{"compound": "Zr₃Si₃N₈", "space_group": "R3", "method": "HSE06@PBE", "calculated band gap Eg [eV]": 3.79}
{"compound": "MgZrRuAl", "space_group": "F-43m", "method": "GGA-PBEsol", "E_form [eV/atom]": -0.27}
{"compound": "Bi₂RuVO₆", "space_group": "P4/mmm", "system": "at 4 GPa", "method": "r²SCAN", "remark": "doubtful", "mean atomic volume [Å^3/atom]": 11.8}
{"compound": "La2ScAlO6", "space_group": "I4/m", "system": "+2% biaxial strain in the (001) plane", "method": "GGA-PBE", "average electron effective mass [m₀]": 0.74}
{"compound": "LiPbAlAs2", "space_group": "Pmmm", "method": "PBE+D3(BJ)", "average DOS within approximately ±0.2 eV of the Fermi level [states/eV per atom]": 0.465}
{"compound": "HfZr₂Ti₃N₆", "space_group": "C2/m", "method": "BLYP", "average DOS within approximately ±0.4 eV of the Fermi level [states/eV per atom]": 0.439}
{"compound": "KScHf₂O₆", "space_group": "P4/mmm", "method": "r²SCAN", "calculated band gap Eg [eV]": 2.14}
{"compound": "TiZr₂TaSi₄", "space_group": "Pmm2", "method": "GGA-PBEsol", "a-axis lattice constant [Å]": 3.686, "b lattice parameter [Å]": 7.442, "c-axis length [Å]": 4.799, "ρ [g/cm3]": 6.604, "average nearest-neighbor distance [Å]": 2.612}
{"compound": "AuCu₅Sn₆", "space_group": "C2/m", "method": "PET-OMat-S (machine-learned potential)", "lowest zone-centre optic mode frequency (negative when imaginary) [cm^-1]": 44.01}
{"compound": "AuAlSb₄O₁₂", "space_group": "P2/m", "system": "+1.6% (010) biaxial strain, out-of-plane dimension fixed", "method": "AM05", "remark": "doubtful", "average DOS within approximately ±0.4 eV of the Fermi level [states/eV per atom]": 0.100}
{"compound": "W₃Ge₂Si₄", "space_group": "Fmm2", "system": "+1.6% (010) biaxial strain, out-of-plane dimension fixed", "method": "GGA-PBEsol", "strain-induced change in total energy [meV/atom]": 12.11, "mean in-plane stress σ∥ (positive = tensile) [GPa]": 8.404}
{"compound": "MoP", "space_group": "P6₃/mmc", "system": "+1.5% uniaxial strain parallel to [1-100]", "method": "r²SCAN", "strain-induced change in total energy [meV/atom]": 2.920, "uniaxial stress (tension positive) [GPa]": 4.285}
{"compound": "Sc3GaN4", "space_group": "R-3m", "system": "on the lattice of Sc3InN4", "method": "DFT-LDA", "average electron effective mass [m₀]": 0.35}
{"compound": "BaRuO₃", "space_group": "Cmmm", "system": "in the unit cell of SrRuO₃", "method": "HSEsol", "largest single-site spin moment (m_max) [μ_B]": 1.072}
{"compound": "VFe₅O₈", "space_group": "C2/m", "method": "PBE+U", "a-axis lattice constant [Å]": 19.68, "b lattice parameter [Å]": 6.196, "c-axis length [Å]": 5.357, "β (conventional cell) [°]": 100.6}
{"compound": "GeSi3O8", "space_group": "P2/m", "system": "+2% biaxial strain in the (001) plane", "method": "GW (G0W0@PBE)", "calculated band gap Eg [eV]": 5.63}
{"compound": "WMoS₂Se₂", "space_group": "P-6m2", "system": "+1% equibiaxial strain in (0001)", "experiment": "WMoS2Se2 (alloy, P63/mmc): optical gap = 1.74 eV (nanostructure, UV-Vis absorbance)", "method": "HSE06@PBE", "calculated band gap Eg [eV]": 0.95}
{"compound": "SnGe", "space_group": "P3m1", "system": "in the unit cell of InSn", "method": "GGA-PBE", "remark": "doubtful", "average DOS within approximately ±0.2 eV of the Fermi level [states/eV per atom]": 0.582, "mean Fermi velocity ⟨vF⟩ [10⁵ m/s]": 7.624}
{"compound": "Mn2BiCl", "space_group": "P-6m2", "method": "GGA-PBE", "E_form [eV/atom]": 0.13}
{"compound": "TiSSe", "space_group": "P-6m2", "system": "P-6m2 order with 50% unlike pairs", "method": "GGA-PBEsol", "remark": "doubtful", "average DOS within approximately ±0.4 eV of the Fermi level [states/eV per atom]": 0.407}
{"compound": "Cs2Ge2Cl3Br3", "space_group": "Cm", "system": "+0.75% shear strain between [001] and [010]", "method": "DFT-LDA", "strain-induced change in total energy [meV/atom]": 0.068, "τ_shear [GPa]": 0.076}
{"compound": "SrCu2N2", "space_group": "P2/m", "system": "+1.5% biaxial strain in the (010) plane, other dimensions held", "method": "GGA-PBEsol", "average nearest-neighbor distance [Å]": 2.041, "shortest N–neighbor distance in the first coordination shell [Å]": 1.846, "maximum first-shell N–neighbour separation r_max [Å]": 2.026}
{"compound": "AuCu3Sn4", "space_group": "C2/m", "system": "+1.6% biaxial strain in the (001) plane", "method": "r²SCAN", "average DOS within approximately ±0.2 eV of the Fermi level [states/eV per atom]": 0.316, "strain-induced change in total energy [meV/atom]": 4.539, "mean in-plane stress σ∥ (positive = tensile) [GPa]": 2.239}
{"compound": "NbW₂Mo₃C₆", "space_group": "P3m1", "system": "+1.5% uniaxial strain parallel to [11-20]", "method": "MACE-MPA-0 (machine-learned potential)", "mean atomic volume [Å^3/atom]": 10.6}
{"compound": "HfZr₂O₆", "space_group": "C2", "system": "-1.2% uniaxial strain parallel to [100]", "method": "PET-OMat-S (machine-learned potential)", "strain-induced change in total energy [meV/atom]": 0.347, "uniaxial stress (tension positive) [GPa]": -0.351}
{"compound": "CrN", "space_group": "P-6m2", "system": "in the unit cell of MoN", "experiment": "unstrained CrN (orthorhombic antiferromagnetic, Pnma): ordered moment = 2.36 μB (for Cr, neutron diffraction)", "method": "GGA-PBEsol", "average DOS within approximately ±0.2 eV of the Fermi level [states/eV per atom]": 0.882, "mean Fermi velocity ⟨vF⟩ [10⁵ m/s]": 2.731, "electron spin polarization in an energy window around EF [%]": -7.54, "largest single-site spin moment (m_max) [μ_B]": 0.291}
{"compound": "RbAu₃O₂", "space_group": "P-3m1", "method": "r2SCAN+D3(BJ)", "remark": "doubtful: it includes the strain energy of another functional's geometry", "E_form [eV/atom]": -0.38}
{"compound": "Co₃Ni₄Al₄", "space_group": "P3m1", "method": "r²SCAN", "average DOS within approximately ±0.4 eV of the Fermi level [states/eV per atom]": 0.956}
{"compound": "ZrNbN2", "space_group": "P4/mmm", "system": "-4.5% biaxial strain in the (001) plane", "method": "revPBE", "average DOS within approximately ±0.2 eV of the Fermi level [states/eV per atom]": 0.380, "mean Fermi velocity ⟨vF⟩ [10⁵ m/s]": 8.961, "strain-induced change in total energy [meV/atom]": 110.4, "mean in-plane stress σ∥ (positive = tensile) [GPa]": -38.10}
{"compound": "TiSnS₄", "space_group": "P-3m1", "system": "+2.4% equibiaxial strain in (0001)", "method": "GW (G0W0@PBE)", "calculated band gap Eg [eV]": 1.08}
{"compound": "NaH₂As₃O₉", "space_group": "P-1", "method": "GGA-PBEsol", "E_form [eV/atom]": -1.32}
{"compound": "AlAs", "experiment": "volume = 22.67 Å³/atom (diffraction)", "method": "DFT-LDA", "mean atomic volume [Å^3/atom]": 22.6}